DFT results

PBE run on B2 AlNi (Pm-3m) finished: a-axis lattice constant = 2.893 angstrom, density ρ = 5.876 g cm⁻³, average distance from each atom to its closest neighbor = 2.505 angstrom, shortest interatomic contact = 2.505 angstrom [expt.: a = 2.88 Å, density = 5.86 g/cm³]
SevenNet-0 (machine-learned potential) run on C2 Nb1 Ta1 (#123), neutral missing niobium atom, 32-atom cell, from the pure elements finished: E_form = 3.37 eV
PBE run on Pb5S4Se (R-3m), (11-20) surface, 6.4 Å film finished: E_vac − E_CBM = 4.24 eV
LDA run on O2 Pb1 Sn1 (#74) finished: volume per atom = 17.8 Å³ per atom
LDA run on SiGe (Pmma), (001) surface, 22.0 Å film, hydrogen-capped finished: VBM depth below vacuum = 4.61 eV
r2SCAN run on Ge1 Se1 Sn1 Te1 (#160) finished: calculated largest spacing between adjacent energy levels near the Fermi level = 0.567 eV, calculated energy of the lowest unoccupied state relative to the highest occupied state = 0.567 eV
vdW-DF2 run on FePtNi (P3m1), Ga substituting for Pt, 11.1% Ga finished: D(E) averaged from about 0.4 eV below to about 0.4 eV above EF = 0.914 states/eV per atom, spin polarisation in the vicinity of the Fermi level = -52.91 %, net spin magnetic moment per cell = 32.35 μ_B, highest spin moment of any atom = 2.756 μ_B
PET-OMAD-S (machine-learned potential) run on HfZr3CN3 (P3m1) finished: B0 = 223 GPa